Calculated properties

MS0 predicts that Pt4S5Te3 in Pm (+3% shear strain between [100] and [010]) has a density of states within about 0.4 eV of the Fermi energy of 0.222 states/eV per atom.
DFT (PBEsol) predicts that Ba3SrRh2O9 in P-3m1 has a density of states within about 0.4 eV of the Fermi energy of 0.486 states/eV per atom, a spin polarization P close to the Fermi level of -34.60 % and a largest local magnetic moment (spin contribution) of 1.048 μ_B.
DFT (PBEsol) predicts that GaBAl3O8 in Cm (remark: doubtful: the average over energy may be far from the value at the Fermi level itself, and can even change the other way) has a density of states within about 0.4 eV of the Fermi energy of 0.413 states/eV per atom.
HSE06 hybrid DFT predicts that Pd3Te8 in R-3 (at 8 GPa) has a density of states within about 0.4 eV of the Fermi energy of 0.385 states/eV per atom.
r²SCAN+SOC gives Pd5Bi in Cmme a density of states within about 0.4 eV of the Fermi energy of 0.709 states/eV per atom.
DFT (PBEsol) predicts that Ti4GeN2 in Cmcm (uniaxial strain ε = -1.5% along [100]) has a density of states within about 0.4 eV of the Fermi energy of 0.504 states/eV per atom.
DFT (PBEsol) gives Sc4PAsBi2 in P2/m (P2/m order with 46% unlike pairs) a density of states within about 0.4 eV of the Fermi energy of 0.390 states/eV per atom.
optB88-vdW predicts that HfZrCu2Ga2 in P-6m2 has a density of states within about 0.4 eV of the Fermi energy of 0.675 states/eV per atom.
r2SCAN meta-GGA predicts that Ta6CrMo5 in Immm (-1.5% (010) biaxial strain) has a density of states within about 0.4 eV of the Fermi energy of 0.768 states/eV per atom, a total energy per atom referenced to zero strain of 9.038 meV per atom and a mean in-plane normal stress in the tension-positive convention of -6.266 GPa.
HISS gives Co6Li2CdSi3 in Cmmm (remark: doubtful: a missing or small moment may come from starting with too little spin, or none) a density of states within about 0.4 eV of the Fermi energy of 0.200 states/eV per atom.
N12 predicts that Fe4ZnGa in C2/m (FM configuration) has a density of states within about 0.4 eV of the Fermi energy of 0.563 states/eV per atom, a spin polarization P close to the Fermi level of -4.27 % and a largest local magnetic moment (spin contribution) of 2.183 μ_B.
DFT (PBEsol) predicts that HfCoSi in Pnma (+2.4% (001) biaxial strain) has a density of states within about 0.4 eV of the Fermi energy of 0.696 states/eV per atom, a total energy per atom referenced to zero strain of 14.17 meV per atom and a mean in-plane normal stress in the tension-positive convention of 6.522 GPa.
r2SCAN meta-GGA gives BiSb3S3 in R-3m (+2% biaxial strain in the (0001) plane, other dimensions held) a density of states within about 0.4 eV of the Fermi energy of 0.086 states/eV per atom.
DFT-LDA gives TiNiSi-type TiPtGe (+3% [001]/[100] shear strain) (remark: doubtful: the average over energy may be far from the value at the Fermi level itself, and can even change the other way) a density of states within about 0.4 eV of the Fermi energy of 0.486 states/eV per atom.
SCAN gives ferberite (FeWO4) in P2/c a density of states within about 0.4 eV of the Fermi energy of 0.407 states/eV per atom, a spin polarization P close to the Fermi level of -99.12 % and a largest local magnetic moment (spin contribution) of 3.706 μ_B. When it is measured, the ordered moment is 4.75 μB (for Fe, at 30 K, by neutron diffraction, on a powder).
r2SCAN meta-GGA predicts that Ca2TaO3 in C2/m (remark: doubtful: a missing or small moment may come from starting with too little spin, or none) has a density of states within about 0.4 eV of the Fermi energy of 0.351 states/eV per atom.
DFT (PBEsol) gives BaMg2LaFe in Imma (Imma-ordered) a density of states within about 0.4 eV of the Fermi energy of 0.776 states/eV per atom and a relative energy vs. P4/mmm ordering of 36.06 meV per atom.
MGGAC predicts that Ta5Fe in Cmmm (no spin) has a density of states within about 0.4 eV of the Fermi energy of 0.854 states/eV per atom.
vdW-DF-C09 predicts that Ir7Ge2Si2 in P3m1 has a density of states within about 0.4 eV of the Fermi energy of 0.566 states/eV per atom.
optB88-vdW predicts that HfTiAg10 in I4/mmm (uniaxial strain ε = +1% along [001]) has a density of states within about 0.4 eV of the Fermi energy of 0.579 states/eV per atom.
HSE06 hybrid DFT predicts that Sc2Al3SiGe in P-1 (+4.5% biaxial strain in the (001) plane, other dimensions held) has a density of states within about 0.4 eV of the Fermi energy of 0.273 states/eV per atom.
DFT (PBEsol) predicts that Sn7C6Si in R3m has a density of states within about 0.4 eV of the Fermi energy of 0.285 states/eV per atom.
HSE06 hybrid DFT gives Sc6Ru3Pd2 in Immm a density of states within about 0.4 eV of the Fermi energy of 0.406 states/eV per atom.
optB86b-vdW gives NbIrGe in P-42m a density of states within about 0.4 eV of the Fermi energy of 0.310 states/eV per atom.
WC+SOC predicts that ScPdGa in Pnma has a density of states within about 0.4 eV of the Fermi energy of 0.543 states/eV per atom.
AM05 gives Sn2GeC5 in Imm2 a density of states within about 0.4 eV of the Fermi energy of 0.282 states/eV per atom.
MS-PBEl predicts that Nb4Ti4Ru4Al3Ga in P-43m has a density of states within about 0.4 eV of the Fermi energy of 0.693 states/eV per atom, a spin polarization P close to the Fermi level of 75.44 % and a largest local magnetic moment (spin contribution) of 1.197 μ_B.
DFT (PBEsol) predicts that InAlBSb3 in P1 (ordered, space group Cm, 71% unlike pairs) has a density of states within about 0.4 eV of the Fermi energy of 0.071 states/eV per atom.
DFT-LDA predicts that Mn3Sn2 in Pnma has a density of states within about 0.4 eV of the Fermi energy of 1.112 states/eV per atom, a spin polarization P close to the Fermi level of 3.54 % and a largest local magnetic moment (spin contribution) of 2.161 μ_B. In the lab, Mn3Sn2 (Pnma) shows an ordered moment of 2.3 μB (powder, for Mn, neutron diffraction at low temperature).
r2SCAN meta-GGA gives Nb11Ta in Cmmm a density of states within about 0.4 eV of the Fermi energy of 1.377 states/eV per atom.
HSE06 hybrid DFT gives HfSn3S7Te in P3m1 a density of states within about 0.4 eV of the Fermi energy of 0.106 states/eV per atom.
DFT (PBEsol) gives Sr2Nb3O8 in C2/m (remark: doubtful: a missing or small moment may come from starting with too little spin, or none) a density of states within about 0.4 eV of the Fermi energy of 0.298 states/eV per atom.